Calculated properties

Crystal, Space group, Theory, Result, measured
orthorhombic Fe₂NaOF₅, Imm2, PBE+U, atomic volume 13.3 Å³/atom, -
trigonal Mn₃Ca₂Ba₂O₉, P3, DFT (r2SCAN), largest atomic magnetic moment 3.96 μ_B; spontaneous magnetization 0.00 T; energy of the lowest non-ferromagnetic order relative to the ferromagnetic state -135 meV per magnetic atom, -
CsTl2BiBr6, P21/c, hybrid DFT (HSE06), computed bandgap energy 3.82 eV, -
tetragonal InLi₄, I4/m, DFT (r2SCAN), ΔH_f -0.24 eV atom⁻¹, -
hexagonal VLuB₄, P6/mmm, DFT (r2SCAN), ρ_calc 8.07 g/cm3; E_hull (compound itself excluded from the hull) -15 meV per atom; cohesive energy of the solid 6.42 eV atom⁻¹; DOS at E_F 0.20 per eV per atom, -
rhombohedral MoRb₃I₃Br₃, R3c, hybrid DFT (HSE06), computed minimum direct band gap 3.49 eV, -
tetragonal Mn₂SiTe₄, P4̄m2, r²SCAN+rVV10, atomic volume 29.6 Å³/atom, -
rhombohedral Zn₉Cu₈La₂, R3̄m, DFT (r2SCAN), ρ_calc 7.90 g/cm3; E_hull (compound itself excluded from the hull) 30 meV per atom; cohesive energy of the solid 2.96 eV atom⁻¹; DOS at E_F 0.38 per eV per atom, -
monoclinic AuBa₂As, P2₁/m, DFT (r2SCAN), atomic volume 34.0 Å³/atom, -
Rb3TaTe4, Cmc21, DFT (PBE), atomic volume 45.4 Å³/atom, -
triclinic PtHg₂I₆, P1̄, r²SCAN+rVV10, ρ_calc 6.75 g/cm3; cohesive energy of the solid 2.05 eV atom⁻¹, -
orthorhombic MgAsN, Pnma, DFT (r2SCAN), net magnetization 0.00 μ_B/atom, -
tetragonal Ga₂NiFe₃Mn₆, I4̄m2, DFT (r2SCAN), atomic volume 12.7 Å³/atom, -
perovskite VCdO₃, Pnma, DFT (r2SCAN), computed bandgap energy 0.00 eV, -
monoclinic CuBi₂O₄, C2/c, r²SCAN+rVV10, largest atomic magnetic moment 0.62 μ_B; spontaneous magnetization 0.00 T; energy of the lowest non-ferromagnetic order relative to the ferromagnetic state -11 meV per magnetic atom, "CuBi2O4 (P4/ncc): ordered moment 0.93 μB (for Cu, 1.5 K, neutron powder diffraction)"
tetragonal CaCs₂H₄, I4/mmm, DFT (r2SCAN), atomic volume 23.5 Å³/atom, -